Simulation summary

r²SCAN gives CsLuS2 [R-3m] an average volume per atom of 27.9 Å3/atom.
r2SCAN+SOC gives LaRu3B2 [P6/mmm] an average volume per atom of 13.6 Å3/atom. In the lab, it shows a volume of 13.63 Å³/atom (diffraction).
rVV10 predicts that Ti2PbBiO6 [R3] has an average volume per atom of 15.2 Å3/atom.
PBEsol predicts that Ta2GaAl [Pmmm] has an average volume per atom of 16.3 Å3/atom.
SevenNet-0 (machine-learned potential) gives TiGeSi [F222] an average volume per atom of 15.2 Å3/atom.
PW91 predicts that NbBi [I41md] has an average volume per atom of 23.5 Å3/atom.
r²SCAN gives Cs2PdI6 [I4/mmm] an average volume per atom of 42.6 Å3/atom.
PBEsol predicts that wurtzite cadmium(II) selenide [P63mc] has an average volume per atom of 28.2 Å3/atom. In the lab, it shows a volume of 28.05 Å³/atom (diffraction).